DFT results

At the WC level, Al3GaS6 (space group R3) (+1.5% uniaxial strain along [0001]) shows a calculated smallest direct gap of 1.981 eV. According to PBEsol, moissanite-6H (SiC) has a calculated smallest direct gap of 3.016 eV. As measured, SiC (3C, F-43m) has a smallest direct gap of 6.0 eV (298 K). According to PBE, wurtzite AlSb ((0001) plane strained biaxially by -4.5%) has a volume of 28.1 Å³ per atom. When unstrained AlSb (F-43m) is measured, the volume is 28.86 Å³/atom (diffraction). At the LDA level, LaBiGa2O6 (space group P-3m1) (on the lattice of LaBiAl2O6) shows a calculated band gap of 2.01 eV.